DFT results

DFT (r2SCAN) run on TiTaGe2 (No. 166) finished: electronic DOS in a window of about ±0.2 eV centered on the Fermi energy = 0.566 states/eV per atom, average band velocity magnitude at E_F = 4.251 10⁵ m/s, polycrystalline shear modulus in the Voigt-Reuss-Hill approximation = 60.07 GPa, isotropic Young's modulus in the Voigt–Reuss–Hill (VRH) scheme = 157.3 GPa, elastic stiffness c11 = 214.9 GPa, elastic stiffness c12 = 80.46 GPa
WC run on Mg2Pb (Fm-3m) finished: electronic DOS in a window of about ±0.2 eV centered on the Fermi energy = 0.077 states/eV per atom
DFT-LDA run on Lu (No. 194) finished: electronic DOS in a window of about ±0.2 eV centered on the Fermi energy = 1.589 states/eV per atom, average band velocity magnitude at E_F = 3.368 10⁵ m/s, ħω_p (directional average) = 4.439 eV, ω_p (basal plane) = 3.782 eV, unscreened plasma frequency along c = 5.524 eV, orientationally averaged ρλ figure of merit = 9.329 10⁻¹⁶ Ω m²
LDA (VWN)+SOC run on fcc Cu finished: electronic DOS in a window of about ±0.2 eV centered on the Fermi energy = 0.296 states/eV per atom, average band velocity magnitude at E_F = 10.95 10⁵ m/s
DFT (PBEsol) run on TiTaRhAl (No. 99) finished: electronic DOS in a window of about ±0.2 eV centered on the Fermi energy = 0.637 states/eV per atom, average band velocity magnitude at E_F = 2.978 10⁵ m/s, polycrystalline shear modulus in the Voigt-Reuss-Hill approximation = 86.42 GPa, isotropic Young's modulus in the Voigt–Reuss–Hill (VRH) scheme = 221.4 GPa, elastic stiffness c11 = 339.4 GPa, elastic stiffness c12 = 79.41 GPa
BLYP run on rock-salt ZrC (No. 225) finished: electronic DOS in a window of about ±0.2 eV centered on the Fermi energy = 0.152 states/eV per atom, average band velocity magnitude at E_F = 5.544 10⁵ m/s, ħω_p (directional average) = 3.033 eV, orientationally averaged ρλ figure of merit = 33.86 10⁻¹⁶ Ω m²
DFT-LDA run on ZrPt2Si2 (No. 139) finished: electronic DOS in a window of about ±0.2 eV centered on the Fermi energy = 0.663 states/eV per atom
DFT (PBEsol) run on AuAl2 (Fm-3m), on the lattice of PtAl2 finished: electronic DOS in a window of about ±0.2 eV centered on the Fermi energy = 0.291 states/eV per atom, average band velocity magnitude at E_F = 11.04 10⁵ m/s, polycrystalline shear modulus in the Voigt-Reuss-Hill approximation = 43.22 GPa, isotropic Young's modulus in the Voigt–Reuss–Hill (VRH) scheme = 118.1 GPa, elastic stiffness c11 = 188.2 GPa, elastic stiffness c12 = 127.1 GPa
DFT (PBEsol) run on LuRh2 (No. 227), in the LuNi2 lattice finished: electronic DOS in a window of about ±0.2 eV centered on the Fermi energy = 0.443 states/eV per atom
DFT (r2SCAN) run on D019 ZrNi3 finished: electronic DOS in a window of about ±0.2 eV centered on the Fermi energy = 0.244 states/eV per atom
DFT (PBEsol) run on hcp Zn, at 4 GPa finished: electronic DOS in a window of about ±0.2 eV centered on the Fermi energy = 0.188 states/eV per atom, average band velocity magnitude at E_F = 14.62 10⁵ m/s
DFT (PBE) run on Cr3Si-type Ti3Pt finished: electronic DOS in a window of about ±0.2 eV centered on the Fermi energy = 1.247 states/eV per atom
DFT (r2SCAN) run on β-La, -2% (001) biaxial strain finished: electronic DOS in a window of about ±0.2 eV centered on the Fermi energy = 1.782 states/eV per atom, average band velocity magnitude at E_F = 4.417 10⁵ m/s, ħω_p (directional average) = 5.624 eV, ω_p (basal plane) = 5.606 eV, unscreened plasma frequency along c = 5.660 eV, orientationally averaged ρλ figure of merit = 7.743 10⁻¹⁶ Ω m²
DFT (PBEsol) run on B20 PtAl (P213), at 6 GPa finished: electronic DOS in a window of about ±0.2 eV centered on the Fermi energy = 0.156 states/eV per atom
PBE+D3 run on Ge2SiC (No. 115), -3% strain along the [001] axis, no transverse cell relaxation finished: electronic DOS in a window of about ±0.2 eV centered on the Fermi energy = 0.042 states/eV per atom, total energy per atom referenced to zero strain = 9.550 meV per atom, uniaxial stress (tension positive) = -6.196 GPa
DFT (r2SCAN) run on LaAuGe (No. 186), at 1 GPa (remark: doubtful) finished: electronic DOS in a window of about ±0.2 eV centered on the Fermi energy = 0.185 states/eV per atom
DFT (PBE) run on Ni2AgIn (Fm-3m) finished: electronic DOS in a window of about ±0.2 eV centered on the Fermi energy = 0.586 states/eV per atom, average band velocity magnitude at E_F = 5.465 10⁵ m/s
DFT (PBEsol) run on LaB6 (Pm-3m), at 5 GPa finished: electronic DOS in a window of about ±0.2 eV centered on the Fermi energy = 0.124 states/eV per atom
DFT (PBE) run on body-centered tetragonal In, at 1.5 GPa finished: electronic DOS in a window of about ±0.2 eV centered on the Fermi energy = 0.459 states/eV per atom, average band velocity magnitude at E_F = 14.74 10⁵ m/s, ħω_p (directional average) = 10.40 eV, ω_p (basal plane) = 10.53 eV, unscreened plasma frequency along c = 10.12 eV, orientationally averaged ρλ figure of merit = 7.218 10⁻¹⁶ Ω m² [observed: In (I4/mmm) at ambient pressure: plasma energy = 10.9 eV (unrestricted Drude plus two-Lorentz fit)]
DFT (r2SCAN) run on hcp Mg, +4.5% (10-10) biaxial strain finished: electronic DOS in a window of about ±0.2 eV centered on the Fermi energy = 0.384 states/eV per atom, average band velocity magnitude at E_F = 9.911 10⁵ m/s, ħω_p (directional average) = 7.628 eV, orientationally averaged ρλ figure of merit = 10.38 10⁻¹⁶ Ω m², average in-plane normal stress (+ tensile, − compressive) = 2.615 GPa
DFT (PBEsol) run on TiRhCoAl (No. 99) finished: electronic DOS in a window of about ±0.2 eV centered on the Fermi energy = 0.626 states/eV per atom, average band velocity magnitude at E_F = 2.719 10⁵ m/s, polycrystalline shear modulus in the Voigt-Reuss-Hill approximation = 73.97 GPa, isotropic Young's modulus in the Voigt–Reuss–Hill (VRH) scheme = 197.8 GPa, elastic stiffness c11 = 256.3 GPa, elastic stiffness c12 = 189.8 GPa
WC+SOC run on rock-salt LaP (Fm-3m), at 2 GPa finished: electronic DOS in a window of about ±0.2 eV centered on the Fermi energy = 0.126 states/eV per atom
DFT (PBE) run on VSe (P63/mmc) (remark: not the ground state) finished: electronic DOS in a window of about ±0.2 eV centered on the Fermi energy = 0.745 states/eV per atom, average band velocity magnitude at E_F = 2.693 10⁵ m/s, near-E_F spin polarization = 51.22 %, max. atomic spin moment m_s = 2.013 μB
optB88-vdW run on Nb2Si2C3 (No. 139) finished: electronic DOS in a window of about ±0.2 eV centered on the Fermi energy = 0.507 states/eV per atom
DFT (PBEsol) run on BaMg2Si2 (No. 139) finished: electronic DOS in a window of about ±0.2 eV centered on the Fermi energy = 0.305 states/eV per atom, polycrystalline shear modulus in the Voigt-Reuss-Hill approximation = 41.01 GPa, isotropic Young's modulus in the Voigt–Reuss–Hill (VRH) scheme = 97.93 GPa, elastic stiffness c11 = 107.6 GPa, elastic stiffness c12 = 22.09 GPa, elastic stiffness c13 = 34.94 GPa
r2SCAN+rVV10+SOC run on Ag2InGa (No. 123) finished: electronic DOS in a window of about ±0.2 eV centered on the Fermi energy = 0.312 states/eV per atom
DFT (r2SCAN) run on Pd (Fm-3m), +2.25% biaxial strain in the (001) plane, other dimensions held finished: electronic DOS in a window of about ±0.2 eV centered on the Fermi energy = 2.149 states/eV per atom, average band velocity magnitude at E_F = 2.778 10⁵ m/s, ħω_p (directional average) = 6.975 eV, ω_p (basal plane) = 6.980 eV, unscreened plasma frequency along c = 6.966 eV, orientationally averaged ρλ figure of merit = 4.612 10⁻¹⁶ Ω m² [observed: unstrained Pd (Fm-3m): plasma energy = 6.5 eV (crystalline, Drude fit), plasma energy = 5.46 eV (Drude fit by eye to infrared optical constants)]
DFT (PBEsol) run on MgPd3 (Pm-3m), on the lattice of LaPd3 finished: electronic DOS in a window of about ±0.2 eV centered on the Fermi energy = 1.062 states/eV per atom, average band velocity magnitude at E_F = 2.814 10⁵ m/s, ħω_p (directional average) = 5.244 eV, orientationally averaged ρλ figure of merit = 9.440 10⁻¹⁶ Ω m²
WC run on IrRhCu2 (No. 156) finished: electronic DOS in a window of about ±0.2 eV centered on the Fermi energy = 0.932 states/eV per atom, average band velocity magnitude at E_F = 3.689 10⁵ m/s
DFT (PBE) run on HfZr2CN2 (P3m1) finished: electronic DOS in a window of about ±0.2 eV centered on the Fermi energy = 0.292 states/eV per atom
DFT (r2SCAN) run on ZnIn2 (No. 225) finished: electronic DOS in a window of about ±0.2 eV centered on the Fermi energy = 0.340 states/eV per atom, polycrystalline shear modulus in the Voigt-Reuss-Hill approximation = 14.97 GPa, isotropic Young's modulus in the Voigt–Reuss–Hill (VRH) scheme = 40.83 GPa, elastic stiffness c11 = 71.99 GPa, elastic stiffness c12 = 38.75 GPa, elastic stiffness c44 = 13.96 GPa
optB88-vdW run on rock-salt ZrN, at 7.5 GPa finished: electronic DOS in a window of about ±0.2 eV centered on the Fermi energy = 0.331 states/eV per atom, average band velocity magnitude at E_F = 10.23 10⁵ m/s, ħω_p (directional average) = 8.843 eV, orientationally averaged ρλ figure of merit = 6.592 10⁻¹⁶ Ω m² [observed: ZrN (Fm-3m): plasma energy = 8.08 eV (film, Drude-Lorentz fit to a published dielectric function)]